When Zr3PtS3Se5 (space group P3m1) is calculated with DFT (r2SCAN), the theoretical minimum direct energy gap is 0.905 eV.
We ran GW (G₀W₀@PBE) on Sc2InN3 (space group P-3m1) (pressurized to 4 GPa) and found that its theoretical minimum direct energy gap is 3.095 eV.
We ran r2SCAN+D3(BJ)-ATM on ScGaAl2N4 (space group P3m1) (+1% strain applied along the [0001] axis) and found that its theoretical minimum direct energy gap is 3.512 eV.
When chalcopyrite CuBS2 (+2% equibiaxial strain in (110)) is calculated with MS-PBEl, the theoretical minimum direct energy gap is 2.054 eV. Experimentally, CuBS2 (I-42d) has an optical gap of 3.61 eV (at an unstated temperature, by diffuse reflectance, on a powder).
We ran hybrid DFT (HSE06) on CsRbCa2Bi2 (space group P4mm) and found that its theoretical minimum direct energy gap is 1.580 eV and its harmonic average of the effective mass of holes over crystal directions is 1.958 m_0.
We ran DFT (LDA) on In2CdF4 (space group I4/mmm) (+1.2% equibiaxial strain in (001)) and found that its theoretical minimum direct energy gap is 1.305 eV.
We ran hybrid DFT (HSE06) on KO (space group P63/mmc) and found that its theoretical minimum direct energy gap is 4.239 eV.
When Ga2Se3 (digallium triselenide) (space group I41md) is calculated with DD-RSH-CAM, the theoretical minimum direct energy gap is 3.308 eV. Experimentally, Ga2Se3 (α, sphalerite, F-43m) has a smallest direct gap of 2.1 eV.
We ran optB88-vdW on Cu4Hg2SiGeS8 (space group Pm) (-0.5% strain applied along the [100] axis) and found that its theoretical minimum direct energy gap is 0.307 eV.
When SrGe2S3 (space group P-3m1) is calculated with optB88-vdW, the theoretical minimum direct energy gap is 1.109 eV.
We ran DFT-PBEsol on NaAsS2 (space group C2/c) and found that its theoretical minimum direct energy gap is 1.203 eV. Experimentally, NaAsS2 (P21/c) has a band gap of 2.23 eV.
When LaAuSe2 (space group Pnnm) is calculated with hybrid DFT (HSE06), the theoretical minimum direct energy gap is 2.374 eV.
When AgAlSe2 (silver aluminum diselenide) (space group P3m1) (-1.5% strain applied along the [1-100] axis) is calculated with PBE0, the theoretical minimum direct energy gap is 2.667 eV, the strain energy per atom is 1.311 meV/atom and the uniaxial stress σ (positive in tension) is -1.337 GPa. Measurements on unstrained AgAlSe2 (chalcopyrite, I-42d) find a band gap of 2.55 eV.
We ran HSEsol on RaAlInTe4 (space group I222) (+2.4% uniaxial deformation along [100], cell otherwise fixed) and found that its theoretical minimum direct energy gap is 2.179 eV.
When LaYO3 (lanthanum yttriate) (space group P-3m1) (+1% strain applied along the [0001] axis) is calculated with AM05, the theoretical minimum direct energy gap is 3.990 eV.
When GaO (space group Immm) is calculated with PBEsol+SOC, the theoretical minimum direct energy gap is 1.865 eV.
When CsZnI3 (space group Cmc21) (pressurized to 1.5 GPa) is calculated with DFT (r2SCAN), the theoretical minimum direct energy gap is 3.487 eV.
When β-cristobalite silicon dioxide (space group I-42d) (+3% equibiaxial strain in (100)) is calculated with DD-RSH-CAM, the theoretical minimum direct energy gap is 10.86 eV. As measured, unstrained SiO2 (P42/mnm) has an optical gap of 8.75 eV (single crystal, 290 K, optical absorption threshold).
When La2S2BrI (space group Pmm2) is calculated with HSE06+D3, the theoretical minimum direct energy gap is 3.939 eV.
When thortveitite-type scandium digermanate (space group C2/m) is calculated with hybrid DFT (HSE06), the theoretical minimum direct energy gap is 6.402 eV.
When BeTe (space group F-43m) is calculated with DFT-PBEsol, the theoretical minimum direct energy gap is 3.606 eV. In experiments on BeTe (F-43m), the smallest direct gap is 4.2 eV.
We ran HSE06+D3(BJ) on Sn2PtS3Se3 (space group P3m1) (+2.4% uniaxial deformation along [0001], cell otherwise fixed) and found that its theoretical minimum direct energy gap is 1.967 eV, its strain energy per atom is 1.200 meV/atom and its uniaxial stress σ (positive in tension) is 0.791 GPa.
When Hg2Zn3SSe4 (space group R3m) (+3.6% equibiaxial strain in (11-20)) is calculated with hybrid DFT (HSE06), the theoretical minimum direct energy gap is 0.490 eV, the strain energy per atom is 20.57 meV/atom and the mean in-plane stress σ∥ (positive = tensile) is 3.616 GPa.
When Sc2O2S (scandium oxysulphide) (space group P-3m1) is calculated with sX-LDA, the theoretical minimum direct energy gap is 3.564 eV.
When Y2In2AlN5 (space group R-3m) (under +3% shear between [0001] and [11-20]) is calculated with HISS, the theoretical minimum direct energy gap is 3.321 eV.
We ran hybrid DFT (HSE06) on pyrite-type magnesium difluoride and found that its theoretical minimum direct energy gap is 9.438 eV. As measured, MgF2 (P42/mnm) has a band gap of 12.2 eV.
We ran hybrid DFT (HSE06) on Na2HfSeO6 (space group R-3) (with the lattice vectors of Na2HfTeO6) and found that its theoretical minimum direct energy gap is 3.260 eV.
We ran HISS on Ba2GeSe4 (space group Ama2) (-0.8% equibiaxial strain in (001)) and found that its theoretical minimum direct energy gap is 3.231 eV.
We ran DD-r2SCANH on In3AlS6 (space group Cm) (under +3.6% shear between [100] and [010]) (remark: doubtful: the cells may differ in a second way, such as a distortion that only some of them made, so their differences needn't come from the stated change) and found that its theoretical minimum direct energy gap is 2.321 eV.
We ran hybrid DFT (HSE06) on SrTiP2O8 (space group C2/m) and found that its theoretical minimum direct energy gap is 4.347 eV.
We ran M11 on AlSb2O4Br (space group P4/mmm) and found that its theoretical minimum direct energy gap is 7.273 eV and its median photon energy of the optical transitions is 11.79 eV.
We ran DD-PBE0 on Cs2SrCdCl6 (space group Fm-3m) (-0.8% equibiaxial strain in (110)) and found that its theoretical minimum direct energy gap is 7.468 eV.